Within GGA-PBE, the (11-20) facet of magnesium indium titanium nitride (MgIn2TiN4) [P-6m2] (3.5 Å film) is found to have an electron affinity of 3.5 eV.
Neutral antisite As on the B sublattice (As_B) in a sheet of BAs (32-atom cell) was studied in RPBE+D3 (remark: doubtful), where its electron affinity equals 3.9 eV.
The (010) surface of SnGeO4 [Cmmm] (13.1 Å film) was studied in LDA, where its electron affinity equals 6.8 eV.
The (10-10) surface of wurtzite AlSb [P63mc] (7.5 Å film) was studied in AM05, where its electron affinity equals 3.6 eV. In the lab, AlSb (zincblende, F-43m) shows an electron affinity of 3.6 eV (300 K).
Within GGA-PBE, the (11-20) surface of In2PSb [P3m1] (8.9 Å film) is found to have an electron affinity of 3.9 eV.
Within GGA-PBE, the (110) facet of zinc blende BP (11.3 Å film) is found to have an electron affinity of 5.3 eV.
Within r²SCAN, the (10-11) surface of SnSb2S2Te2 [R-3m] (3.5 Å film) is found to have an electron affinity of 4.6 eV.
Within PW91, the (11-20) surface of GaAlO3 [R-3] (7.3 Å film) is found to have an electron affinity of 4.9 eV.
The (11-20) facet of aluminum oxide (Al2O3) [R3m] (10.6 Å film) was studied in HSE06@PBE, where its electron affinity equals 3.0 eV. When Al2O3 (amorphous) is measured, the electron affinity is 3 eV.
The (100) surface of YNbO4 [P21] (15.6 Å film) was studied in GGA-PBE, where its electron affinity equals 3.9 eV.
Within LAK, the (110) facet of sphalerite (ZnS) (7.7 Å film) is found to have an electron affinity of 3.2 eV. In experiments on it, the electron affinity is 3.8 eV ((110) face, photoemission ionisation energy minus band gap).
Within HSE06@PBE, the (001) surface of α-cristobalite SiO2 [P43212] (7.0 Å film) is found to have an electron affinity of 4.0 eV. Experiment gives SiO2 (amorphous) an electron affinity of 0.9 eV (300 K, approximate).
A sheet of α-SnO (2 layers) was studied in PBE+D3, where its electron affinity equals 3.5 eV. Experimentally, SnO (P4/nmm) has an electron affinity of 3.8 eV (printed film about 4 nm thick, UPS).
The (11-20) facet of scandium zinc aluminum oxide (ScZnAlO4) [R3m] (4.8 Å film) was studied in GGA-PBEsol, where its electron affinity equals 2.9 eV.
Within GGA-PBEsol, the (001) facet of cesium iodide (CsI3) [Pnma] (15.1 Å film) is found to have an electron affinity of 4.1 eV.
Within RPBE, the (001) facet of wulfenite (PbMoO4) [I4_1/a] (15.4 Å film) is found to have an electron affinity of 4.2 eV.